tetragonal Ag₃CuS₂ in #88, -0.8% equibiaxial strain in (001) by DFT (r2SCAN) → electron effective mass 0.47 m_e
Ti3Pt3Ge2Si in Imm2, +1.6% biaxial strain in the (001) plane, other dimensions held by MACE-MPA-0 (machine-learned potential) → energy relative to the unstrained cell 9.740 meV/atom, mean in-plane stress, positive in tension 5.293 GPa
tetragonal Ti₃NbCu₂ in #123, +2.4% equibiaxial strain in (100) by WC+SOC → calculated band gap 0.00 eV
guanajuatite (bismuth selenide) by PBE0-1/3 → calculated band gap 2.63 eV [lab value: Bi2Se3 (quintuple-layer structure, R-3m): band gap = 0.3 eV (ARPES)]
triclinic C₃₄H₅₄Se₂ in #2 by rVV10 (remark: doubtful) → electron effective mass 6.12 m_e
trigonal TlGeBiI₆ in #149, fixed CsGeBiI₆ cell by DFT (r2SCAN) → calculated smallest direct gap 2.358 eV
PbO2 in Fm-3m, at 3 GPa by DFT (LDA) → volume 11.9 Å³/atom [lab value: PbO2 (P42/mnm) at ambient pressure: volume = 13.88 Å³/atom (diffraction)]
tetragonal Cu₂ZnTiS₄ in #82 by AM05 (remark: doubtful) → hole mass (harmonic mean over directions) 1.115 m_e
PtTi4Al5 in P4/m, -1.2% uniaxial strain along [001] by DFT (PBEsol) → volume 15.5 Å³/atom
triclinic C₁₂H₁₄Cl₂N₂O₈ in #2 by HSE06+BSE → binding energy of the lowest direct exciton 1.134 eV, energy of the lowest bright exciton 3.632 eV, refractive index at 589 nm with excitons 1.746
Hg8SeTe7 in Pmm2, -1.2% biaxial strain in the (001) plane by DFT (r2SCAN) → lattice constant a 4.568 Å, lattice constant b 9.142 Å, lattice constant c 13.24 Å, density 7.737 g/cm³, mean distance to the nearest neighbour 2.800 Å, shortest distance from Te to its first shell of neighbours 2.817 Å
triclinic C₄H₅BrIN₃ in #2 by HSE06+D3 → volume 14.3 Å³/atom
monoclinic C₆H₉N₃S₂ in #4 by r2SCAN+rVV10+SOC → formation energy -0.09 eV/atom
YSc2AlN4 in C2/m, -1% biaxial strain in the (010) plane by DFT (r2SCAN) → hole mass (harmonic mean over directions) 0.421 m_e, energy relative to the unstrained cell 3.467 meV/atom, mean in-plane stress, positive in tension -4.561 GPa
tetragonal Mn₃Pt in #115 by BEEF-vdW → magnetic moment 0.00 μB/atom
NbNi2Fe in P4/mmm by rVV10 → density of states within about 0.2 eV of the Fermi level 1.066 states/eV per atom, mean Fermi velocity 2.420 10⁵ m/s, spin polarisation near the Fermi level -52.54 %, largest spin moment on one atom 2.347 μB, magnetocrystalline anisotropy (positive for an easy axis) -0.070 meV/atom, magnetocrystalline anisotropy per volume (positive for an easy axis) -0.848 MJ/m³
As2S3O2 in C2/c by DFT (LDA) (remark: doubtful: it includes the strain energy of another functional's geometry) → formation energy -0.37 eV/atom
monoclinic ZrTeS₄ in #10 by RS-DDH → calculated band gap 1.37 eV
Zr4CrN5 in R-3m, +1.2% uniaxial strain along [0001] by TASK → magnetic moment 0.23 μB/atom
AsO2 in Pmna by rev-vdW-DF2 → volume 13.8 Å³/atom [lab value: AsO2 (Pnma): volume = 13.63 Å³/atom (diffraction)]
V3Pd in Pm-3m by DFT (r2SCAN) → volume 13.8 Å³/atom [lab value: V3Pd (Pm-3n): volume = 13.96 Å³/atom (diffraction)]
LaAsSb in P4/nmm by DFT (PBEsol) → bulk modulus 69 GPa
orthorhombic MnFe₅Ni₆ in #65 by DFT (PBEsol) → longitudinal speed of sound in a polycrystal 6.081 km/s, transverse speed of sound in a polycrystal 3.364 km/s, elastic Debye temperature 504.7 K
hexagonal Zr₃ReAl₃Si₂ in #189 by DFT (PBEsol) → calculated band gap 0.00 eV